{"compound": "Zn2SSe", "space_group": "P3m1, #156", "method": "DFT (PBE)", "mean atomic volume [Å3/atom]": 21.8}
{"compound": "Al4PAs2Sb", "space_group": "Cm, #8", "method": "DFT (PBE)", "remark": "doubtful", "conduction-band effective mass [m₀]": 0.33}
{"compound": "Sc2Fe17C3", "space_group": "R-3m, #166", "method": "revTPSS", "total magnetic moment per atom [μB/atom]": 1.50}
{"compound": "ScCu2GaO4", "space_group": "C2/m, #12", "method": "DFT-LDA", "conduction-band effective mass [m₀]": 0.49}
{"compound": "Ti3NbFe2B", "space_group": "Fd-3m", "method": "DFT (PBE)", "maximum spin magnetic moment on a single atom [Bohr magnetons]": 0.010}
{"compound": "TaNbC2", "space_group": "R-3m", "system": "at 6 GPa", "method": "r2SCAN meta-GGA", "mean atomic volume [Å3/atom]": 11.0}
{"compound": "A15 Ta3Sn", "system": "+1.2% (001) biaxial strain", "method": "DFT (PBEsol)", "density of electronic states g(E) within roughly 0.2 eV on either side of the Fermi level [states/eV per atom]": 1.111, "strain energy E_s [meV per atom]": 4.156, "mean in-plane stress σ_∥ (positive = tensile) [GPa]": 3.723}
{"compound": "alpha-ThSi2-type SrSi2", "system": "+1.5% (001) biaxial strain", "method": "DFT (PBEsol)", "density of electronic states g(E) within roughly 0.2 eV on either side of the Fermi level [states/eV per atom]": 0.291, "strain energy E_s [meV per atom]": 3.170, "mean in-plane stress σ_∥ (positive = tensile) [GPa]": 1.560}
{"compound": "GaNbC2", "space_group": "P3m1, #156", "method": "revPBE", "density of electronic states g(E) within roughly 0.4 eV on either side of the Fermi level [states/eV per atom]": 0.293}
{"compound": "Pb2FeSe2Te", "space_group": "P3m1, #156", "method": "DFT (PBE)", "density of electronic states g(E) within roughly 0.2 eV on either side of the Fermi level [states/eV per atom]": 0.786, "spin polarisation of the electronic states near the Fermi level [%]": -60.93, "maximum spin magnetic moment on a single atom [Bohr magnetons]": 3.035}
{"compound": "3C-SiC", "space_group": "F-43m", "system": "+0.5% biaxial strain in the (001) plane", "method": "PW91", "strain energy E_s [meV per atom]": 0.583, "mean in-plane stress σ_∥ (positive = tensile) [GPa]": 2.095}
{"compound": "Fe6PdPt", "space_group": "P4/mmm, #123", "method": "PET-OMat-S (machine-learned potential)", "elastic stiffness c44 [GPa]": 69.39}
{"compound": "PbSc2ZrO6", "space_group": "R32, #155", "method": "SevenNet-l3i5+D3(BJ) (machine-learned potential)", "mean atomic volume [Å3/atom]": 12.8}
{"compound": "B2 TiRu", "space_group": "Pm-3m, #221", "system": "+1.2% [110] uniaxial strain", "experiment": "unstrained TiRu (Pm-3m): volume 14.42 Å³/atom (diffraction)", "method": "PET-OMat-S (machine-learned potential)", "mean atomic volume [Å3/atom]": 14.7}
{"compound": "MgZnSe2", "space_group": "R3m", "method": "DFT-LDA", "formation energy per atom [eV per atom]": -0.93}
{"compound": "Fe2Ni", "space_group": "I4/mmm, #139", "system": "at 4.5 gigapascals", "method": "WC", "mean atomic volume [Å3/atom]": 10.7}
{"compound": "Cs2HfZrBr6", "space_group": "P-3m1, #164", "method": "r2SCAN meta-GGA", "computed band gap [eV]": 0.00}
{"compound": "Mn2FeO3", "space_group": "P2/m", "system": "-0.75% biaxial strain in the (001) plane", "method": "DFT (PBE)", "cell length a [Å]": 5.333, "lattice parameter b [Å]": 3.082, "c [Å]": 7.638, "theoretical density [g/cm³]": 5.654, "average nearest-neighbor distance ⟨d_NN⟩ [Å]": 2.171, "shortest Mn nearest-neighbour distance [Å]": 2.150}
{"compound": "Mo2SSe2Te", "space_group": "P3m1", "system": "+4.5% shear strain between [11-20] and [0001]", "method": "HSE06 hybrid DFT", "computed band gap [eV]": 0.80}
{"compound": "HgAl5", "space_group": "P2/m, #10", "method": "MACE-MPA-0 (machine-learned potential)", "remark": "without LO-TO splitting", "highest-frequency Γ mode without LO–TO splitting [cm^-1]": 238}
{"compound": "MgZnO2", "space_group": "P3m1, #156", "system": "+0.8% (0001) biaxial strain", "method": "DFT (PBE)", "perpendicular strain ε_⊥ along the (0001) normal [%]": -0.844}
{"compound": "Al4NP3", "space_group": "R3m, #160", "method": "PET-MAD-S 1.6 (machine-learned potential)", "arithmetic mean of the Voigt and Reuss shear moduli [GPa]": 51.43, "aggregate Young's modulus Y (VRH) [GPa]": 131.1, "elastic stiffness c11 [GPa]": 158.7, "elastic stiffness c12 [GPa]": 68.52, "elastic stiffness c13 [GPa]": 49.26, "elastic stiffness c33 [GPa]": 223.2}
{"compound": "HgSO4", "space_group": "F-43m, #216", "method": "PBEsol+U", "remark": "without LO-TO splitting", "highest-frequency Γ mode without LO–TO splitting [cm^-1]": 1088}
{"compound": "Tl2Pb2CuO6", "space_group": "I4/mmm, #139", "method": "DFT (PBE)", "formation energy per atom [eV per atom]": -0.71}
{"compound": "InB7N8", "space_group": "Cmm2, #35", "system": "at 8 gigapascals", "method": "rev-vdW-DF2", "mean atomic volume [Å3/atom]": 8.6}
{"compound": "wurtzite AlN", "system": "+3.6% (0001) biaxial strain", "experiment": "unstrained AlN (P63mc): electronic permittivity 4.6", "method": "DFT (PBEsol)", "wavenumber of the lowest-lying optical phonon at the Brillouin zone centre (negative if imaginary) [cm^-1]": 248.4, "mean high-frequency relative permittivity": 4.690}
{"compound": "Si3Sn", "space_group": "Cm, #8", "method": "DFT (PBE)", "remark": "doubtful: it includes the strain energy of another functional's geometry", "formation energy per atom [eV per atom]": 0.41}
{"compound": "In3Se2S", "space_group": "Cm, #8", "method": "PBE+D4", "computed band gap [eV]": 0.42}
{"compound": "YSc2N3", "space_group": "Cmcm, #63", "system": "-0.75% [010] uniaxial strain", "method": "HSE06 hybrid DFT", "computed E_g^dir [eV]": 1.546}
{"compound": "Na6SiSe", "space_group": "P-6m2, #187", "method": "MACE-MPA-0 (machine-learned potential)", "arithmetic mean of the Voigt and Reuss shear moduli [GPa]": 8.29, "aggregate Young's modulus Y (VRH) [GPa]": 21.40, "elastic stiffness c11 [GPa]": 31.96, "elastic stiffness c12 [GPa]": 18.65, "elastic stiffness c13 [GPa]": 5.12, "elastic stiffness c33 [GPa]": 33.45}
{"compound": "InGaSSe", "system": "two-dimensional crystal, ε = +2% along the shortest lattice translation, zero transverse strain", "method": "PET-OMat-S (machine-learned potential)", "strain energy E_s [meV per atom]": 2.143, "uniaxial stress as force per unit width (positive for tension) [N/m]": 1.056}
{"compound": "Dy2Fe3B6", "space_group": "Cmmm, #65", "method": "DFT (PBE)", "mean atomic volume [Å3/atom]": 10.7}